- LaInI4 (Amm2): r²SCAN+rVV10 V/N 41 Å3/atom
- BiO2 (bismuth dioxide) (P4_2/mnm): r2SCAN meta-GGA V/N 15 Å3/atom; vs experiment: BiO2 (P21/m): volume = 23.80 Å³/atom (298 K, diffraction)
- Pd5TlAs (P4/mmm): r2SCAN meta-GGA V/N 17 Å3/atom
- Nb3TeCl7 (P3m1): r²SCAN+rVV10 V/N 25 Å3/atom